DFT results

formula; space group; system; method; result; lab value
hexagonal Ca3AsP2; No. 189; Ga(As), 1 out of 6; DFT-r2SCAN; "lattice constant a 7.724 Å; lattice constant c 5.821 Å; mean distance from the doped site to its nearest neighbour 2.426 Å; change in volume per atom 0.631 %"; -
Hg2SeTe; R3m; -; DFT-r2SCAN; "lattice constant a 4.514 Å; lattice constant c 44.16 Å"; -
cubic CrMnFeGa; No. 216; Cd(Mn), 1 out of 8; DFT-PBEsol; "lattice constant a 5.667 Å; mean distance from the doped site to its 8 nearest neighbours 2.576 Å; change in volume per atom 2.655 %"; -
orthorhombic ZrIBr2; No. 38; Se(I), 1 out of 8; r²SCAN+D3(BJ); "lattice constant a 6.328 Å; lattice constant b 12.38 Å; lattice constant c 6.887 Å; mean distance from the doped site to its 2 nearest neighbours 2.565 Å; change in volume per atom -2.129 %"; -
Mg23ScB8N24; I4/mmm; -; DFT-r2SCAN; "lattice constant a 8.799 Å; lattice constant c 15.48 Å"; -
triclinic Ge16Ru4AsP15; No. 1; -; DFT-HSE06; "lattice constant a 8.887 Å; lattice constant b 9.459 Å; lattice constant c 9.812 Å"; -
monoclinic aluminum vanadate; No. 12; -; DFT-r2SCAN; "lattice constant a 11.68 Å; lattice constant b 3.606 Å; lattice constant c 6.350 Å"; -
cubic NdPd3S4; No. 223; -; DFT-PBEsol; lattice constant a 6.621 Å; a = 6.686 Å (powder)
rhombohedral BaPtAl2; No. 160; -; DFT-r2SCAN; "lattice constant a 4.383 Å; lattice constant c 18.39 Å; density 6.289 g/cm³; mean distance to the nearest neighbour 2.757 Å; shortest distance between two atoms 2.540 Å"; -
monoclinic TiSnNbS6; No. 8; -; r²SCAN+D3(BJ); "lattice constant a 13.11 Å; lattice constant b 3.484 Å; lattice constant c 8.461 Å; β of the conventional cell 105.1 °"; -
MgBeSe2; Cm; Po substituting for Se (next to 1 Be), 1 in 24; DFT-HSE06; "lattice constant a 12.93 Å; lattice constant b 3.881 Å; lattice constant c 6.973 Å; mean distance from the doped site to its nearest neighbour 2.470 Å; change in volume per atom 1.403 %"; -
monoclinic Ga5Al3P5As3; No. 6; O(P) (site 5 of 5), 1 out of 10; DFT-r2SCAN; "lattice constant a 7.953 Å; lattice constant b 3.879 Å; lattice constant c 11.02 Å; mean distance from the doped site to its 4 nearest neighbours 2.231 Å; change in volume per atom -1.701 %"; -